{"formula": "cubic AlSb", "sg": "F-43m", "experiment": "formation enthalpy -50.2 kJ/mol, or -0.26 eV/atom", "xc": "GGA-PBEsol", "E_form [eV atom⁻¹]": -0.11}
{"formula": "rhombohedral CuFeSe2", "sg": "R-3m", "case": "started as C2/m", "xc": "r²SCAN", "remark": "doubtful: it includes the strain energy of another functional's geometry", "E_form [eV atom⁻¹]": -0.11}
{"formula": "monoclinic Sn2W2S7Se", "sg": "Pm", "xc": "r²SCAN+rVV10", "remark": "doubtful: it includes the strain energy of another functional's geometry", "E_form [eV atom⁻¹]": -0.37}
{"formula": "YSc4AlN6", "sg": "P4mm", "xc": "GGA-PBE", "remark": "doubtful: it includes the strain energy of another functional's geometry", "E_form [eV atom⁻¹]": -1.66}
{"formula": "rhombohedral KLaAsCl", "sg": "R3m", "xc": "GGA-PBEsol", "E_form [eV atom⁻¹]": -1.49}
{"formula": "trigonal AlB2Sb2P", "sg": "P3m1", "xc": "PW91", "remark": "doubtful: it includes the strain energy of another functional's geometry", "E_form [eV atom⁻¹]": 0.25}
{"formula": "rhombohedral BaSrNI", "sg": "R3m", "xc": "GGA-PBE", "E_form [eV atom⁻¹]": -1.38}
{"formula": "rhombohedral NaLiNb2O6", "sg": "R3", "xc": "MACE-MPA-0 (machine-learned potential)", "E_form [eV atom⁻¹]": -2.60}
{"formula": "Ga4P3As", "sg": "I-42m", "xc": "PET-OMAD-S (machine-learned potential)", "E_form [eV atom⁻¹]": -0.38}
{"formula": "rhombohedral LaOF", "experiment": "formation enthalpy -1211 kJ/mol (powder, 298 K, oxide melt drop solution calorimetry)", "xc": "GGA-PBE", "E_form [eV atom⁻¹]": -3.84}
{"formula": "Fe4CoNi3", "sg": "I4/mmm", "xc": "r²SCAN", "remark": "doubtful: it includes the strain energy of another functional's geometry", "E_form [eV atom⁻¹]": -0.05}
{"formula": "monoclinic In2Al2As3Bi", "sg": "Pm", "xc": "PET-MAD-S 1.6 (machine-learned potential)", "E_form [eV atom⁻¹]": -0.33}
{"formula": "orthorhombic SiZr2TiO8", "sg": "Pmm2", "xc": "LDA", "E_form [eV atom⁻¹]": -3.32}
{"formula": "monoclinic MnSnTa2O8", "sg": "C2/m", "xc": "GGA-PBEsol", "E_form [eV atom⁻¹]": -2.15}
{"formula": "Na3Ag2F5", "sg": "I4/mmm", "xc": "GGA-PBE", "E_form [eV atom⁻¹]": -1.99}
{"formula": "monoclinic InGaSeTe", "sg": "C2", "xc": "revPBE", "remark": "doubtful: it includes the strain energy of another functional's geometry", "E_form [eV atom⁻¹]": -0.35}
{"formula": "trigonal MnPtCu", "sg": "P3m1", "xc": "PET-OMat-S (machine-learned potential)", "remark": "not the ground state", "E_form [eV atom⁻¹]": -0.05}
{"formula": "trigonal Cs2BaHfS4", "sg": "P-3m1", "xc": "GGA-PBEsol", "remark": "doubtful: it includes the strain energy of another functional's geometry", "E_form [eV atom⁻¹]": -1.33}
{"formula": "tetragonal Cu2MnSnTe4", "sg": "I-42m", "xc": "RPBE", "remark": "doubtful: it includes the strain energy of another functional's geometry", "E_form [eV atom⁻¹]": -0.15}
{"formula": "orthorhombic CoPt3Si8", "sg": "Pmmm", "xc": "RPBE", "remark": "doubtful: it includes the strain energy of another functional's geometry", "E_form [eV atom⁻¹]": -0.38}
{"formula": "triclinic AgSiF6", "sg": "P-1", "xc": "GGA-PBE", "E_form [eV atom⁻¹]": -2.28}
{"formula": "cubic CoP", "sg": "Fm-3m", "experiment": "CoP (Pnma): formation enthalpy -35 kcal/mol (298 K)", "xc": "PET-OMat-S (machine-learned potential)", "E_form [eV atom⁻¹]": -0.07}
{"formula": "tetragonal CuZnO2", "sg": "P-4m2", "xc": "revTPSS", "remark": "doubtful: it includes the strain energy of another functional's geometry", "E_form [eV atom⁻¹]": -0.77}
{"formula": "hexagonal KAg4In6", "sg": "P-6m2", "xc": "GGA-PBEsol", "E_form [eV atom⁻¹]": -0.10}
{"formula": "trigonal TiSiC2", "sg": "P3m1", "xc": "LDA", "remark": "doubtful: it includes the strain energy of another functional's geometry", "E_form [eV atom⁻¹]": -0.11}
{"formula": "AlIn5SbAs5", "sg": "Pm", "xc": "PBE+D3(BJ)", "remark": "doubtful: it includes the strain energy of another functional's geometry", "E_form [eV atom⁻¹]": -0.16}
{"formula": "monoclinic NiInSn", "sg": "Cm", "xc": "LDA", "E_form [eV atom⁻¹]": -0.25}
{"formula": "hexagonal Pt2Si3", "sg": "P6_3/mmc", "xc": "r²SCAN+SOC", "remark": "doubtful: it includes the strain energy of another functional's geometry", "E_form [eV atom⁻¹]": -0.52}
{"formula": "orthorhombic HfCrC", "sg": "Pnma", "xc": "MACE-MPA-0 (machine-learned potential)", "E_form [eV atom⁻¹]": -0.29}
{"formula": "hexagonal CdSiTe2", "sg": "P-6m2", "xc": "rev-vdW-DF2", "E_form [eV atom⁻¹]": 0.15}
{"formula": "monoclinic NiAuIn2", "sg": "C2/m", "xc": "LDA", "remark": "doubtful: it includes the strain energy of another functional's geometry", "E_form [eV atom⁻¹]": -0.19}
{"formula": "KAgMnS2", "sg": "I-4m2", "xc": "GGA-PBEsol", "remark": "not the ground state", "E_form [eV atom⁻¹]": -0.61}